Crystal	Symmetry	Case	Method	Result	measured
YRu$_4$Si$_6$	I-42m	uniaxial strain ε = -3% along [110]	r2SCAN	lattice constant a 6.263 Å; lattice constant c 8.914 Å; density 6.290 g/cm³; mean distance to the nearest neighbour 2.378 Å; shortest distance from Y to its first shell of neighbours 2.962 Å; longest distance from Y to its first shell of neighbours 3.380 Å	-
IrRu$_7$	Fm-3m	-	r2SCAN	lattice constant a 7.595 Å; density 13.64 g/cm³; mean distance to the nearest neighbour 2.685 Å	-
Cu$_2$SiSe$_3$	P2$_1$/c	ε$_{biax}$ = +0.75% in the (001) plane	PBEsol	lattice constant a 6.385 Å; lattice constant b 6.470 Å; lattice constant c 13.32 Å; density 5.365 g/cm³; mean distance to the nearest neighbour 2.332 Å; shortest distance from Si to its first shell of neighbours 2.255 Å	unstrained Cu2SiSe3 (β, monoclinic, Cc): density = 5.15 g/cm³
SiO$_2$	Ama2	P = 12 GPa	HSE06	lattice constant a 7.797 Å; lattice constant b 8.252 Å; lattice constant c 4.383 Å; density 2.831 g/cm³; mean distance to the nearest neighbour 1.600 Å; shortest distance from O to its first shell of neighbours 1.598 Å	SiO2 (amorphous, fused quartz) at ambient pressure: density = 2200 kg/m³ (298 K)
Sn2SeTe	Cm	-0.5% uniaxial strain along [100]	r2SCAN+rVV10	lattice constant a 11.91 Å; lattice constant b 4.325 Å; lattice constant c 4.643 Å; density 6.166 g/cm³; mean distance to the nearest neighbour 2.799 Å; shortest distance from Te to its first shell of neighbours 2.974 Å	-
Ta3MoN2	P3m1	-	r2SCAN	lattice constant a 3.069 Å; lattice constant c 9.628 Å; density 14.10 g/cm³; mean distance to the nearest neighbour 2.156 Å	-
Ag$_4$WO$_5$	I4/m	ε$_{biax}$ = -1% in the (001) plane	r2SCAN	lattice constant a 8.421 Å; lattice constant c 3.837 Å; density 8.488 g/cm³; mean distance to the nearest neighbour 2.072 Å; shortest distance from O to its first shell of neighbours 1.918 Å; longest distance from O to its first shell of neighbours 1.927 Å	-
FeNiAl$_2$	P4/mmm	-	r2SCAN	lattice constant a 2.874 Å; lattice constant c 5.605 Å; density 6.043 g/cm³; mean distance to the nearest neighbour 2.452 Å	-
InAl$_5$P$_6$	C222	ε$_{biax}$ = -1.5% in the (001) plane	r2SCAN	lattice constant a 5.454 Å; lattice constant b 16.37 Å; lattice constant c 5.622 Å; density 2.882 g/cm³; mean distance to the nearest neighbour 2.371 Å; shortest distance from P to its first shell of neighbours 2.354 Å	-
pavonite (AgBi$_3$S$_5$)	-	ε$_{biax}$ = +3% in the (100) plane	r2SCAN	lattice constant a 13.10 Å; lattice constant b 4.158 Å; lattice constant c 17.10 Å; density 6.423 g/cm³; mean distance to the nearest neighbour 2.648 Å; shortest distance from S to its first shell of neighbours 2.549 Å	AgBi3S5 (C2/m): a = 13.305, b = 4.042, c = 16.417 Å (X-ray diffraction, on the paper's own axes); unstrained AgBi3S5 (C2/m): density = 6.8 g/cm³ (pycnometer)
V5S4	I4/m	-	r2SCAN	lattice constant a 8.936 Å; lattice constant c 3.167 Å; density 5.028 g/cm³; mean distance to the nearest neighbour 2.340 Å; shortest distance from V to its first shell of neighbours 2.321 Å; longest distance from V to its first shell of neighbours 2.616 Å	a = 8.988, c = 3.224 Å (diffraction)
In$_2$AlPAs$_2$	P3m1	P = 3 GPa	r2SCAN	lattice constant a 4.106 Å; lattice constant c 20.21 Å; density 4.924 g/cm³; mean distance to the nearest neighbour 2.483 Å	-